When the (100) surface of TaZrCu (I4mm) (5.8 Å film) is calculated with DFT (PBE), the density of states within about 0.2 eV of the Fermi level is 1.107 states/eV per atom. We ran DFT (PBE) on the NaTl-type LiZn(111) surface (film 10.7 angstroms in thickness) and found that its mean distance to the nearest neighbour is 2.617 Å, its distance between the film's outermost nuclei is 9.833 Å and its shortest distance between two atoms is 2.525 Å. We ran DFT (PBE) on PtNiTe2 (P-3m1) and found that its lattice constant a is 4.173 Å, its lattice constant c is 5.421 Å, its density is 10.34 g/cm³, its mean distance to the nearest neighbour is 2.717 Å and its shortest distance between two atoms is 2.710 Å. We ran DFT (PBE) on CrB-type CaSi (Cmcm) and found that its volume is 23.8 Å³ per atom. Experiment gives it a volume of 24.22 Å³/atom (diffraction). We ran HSE06 hybrid DFT on the In2S3(11-20) surface (R-3) (film 9.7 angstroms in thickness) and found that its ionization potential is 7.22 eV. We ran PBE0 on BiSb3S2Te4 (P1) and found that its computed widest gap near the Fermi level is 1.115 eV and its computed gap between filled and empty levels is 1.115 eV. When the Sc2InN3(100) surface (P2_1/m) (film 11.1 angstroms in thickness) is calculated with DFT (PBE), the work function is 4.93 eV. We ran r2SCAN meta-GGA on InGaAs2 (Pmn21) and found that its volume is 25.5 Å³ per atom. We ran MACE-MPA-0 (machine-learned potential) on the Zn2SiO4(010) surface (Pbam) (film 4.7 angstroms in thickness) and found that its surface energy is 0.89 J/m². When the bcc Mo(110) surface (film 11.1 angstroms in thickness) is calculated with DFT (PBEsol), the computed band gap is 0.00 eV. Experimentally, bulk Mo (Im-3m) has a band gap of 0 eV (a metal, no gap). When the PdNiGe2(100) surface (Pmn2_1) (film 7.0 angstroms in thickness) is calculated with r2SCAN meta-GGA, the surface energy is 1.35 J/m². When HfTaNbC3 (P3m1) is calculated with MACE-MPA-0 (machine-learned potential), the lowest optical phonon at the zone centre (negative if imaginary) is 104.7 cm⁻¹. We ran DFT (PBEsol) on a neutral Ge vacancy (next to 4 Si) in Ge2Si3 (Cm) (30-atom cell) and found that its mean outward shift of the defect site's first shell of neighbours is -0.291 Å and its largest shift of a host atom is 0.331 Å. We ran DFT (PBEsol) on the NiB(001) surface (Cmcm) (film 8.9 angstroms in thickness) and found that its mean distance to the nearest neighbour is 1.928 Å, its distance between the film's outermost nuclei is 7.334 Å and its shortest distance between two atoms is 1.786 Å. We ran r2SCAN meta-GGA on As_Si in cubic V3Si (As doping level: 25%) (remark: doubtful) and found that its density of states within about 0.4 eV of the Fermi level is 0.980 states/eV per atom. When MgSn2Br6 (P-31m) is calculated with DFT (PBEsol), the elastic constant C33 is 43.91 GPa, the elastic constant C44 is 18.22 GPa, the Poisson's ratio (Hill average) is 0.352, the longitudinal speed of sound in a polycrystal is 3.256 km/s, the transverse speed of sound in a polycrystal is 1.556 km/s and the elastic Debye temperature is 166.4 K.